{"compound": "Sc3Rh4Cu", "space_group": "R-3m", "method": "r2SCAN", "volume [Å³/atom]": 15.4}
{"compound": "stannite Cu2CdSiTe4", "method": "HSE06", "volume [Å³/atom]": 28.2}
{"compound": "Mg2InSbO6", "space_group": "R3", "method": "r2SCAN", "volume [Å³/atom]": 11.2}
{"compound": "RhPdSn", "space_group": "Pnma", "method": "r2SCAN", "volume [Å³/atom]": 16.2}
{"compound": "CaCu5", "space_group": "P6/mmm", "method": "r2SCAN", "volume [Å³/atom]": 14.7}
{"compound": "Ba3SrZn2W2O12", "space_group": "R3m", "method": "r2SCAN", "volume [Å³/atom]": 13.2}
{"compound": "BaPd2Sn", "space_group": "Pnma", "method": "r2SCAN", "volume [Å³/atom]": 24.5}
{"compound": "NaCaAsO4", "space_group": "Pnma", "method": "r2SCAN", "volume [Å³/atom]": 14.2, "experiment": "volume 14.32 Å³/atom (173 K, diffraction)"}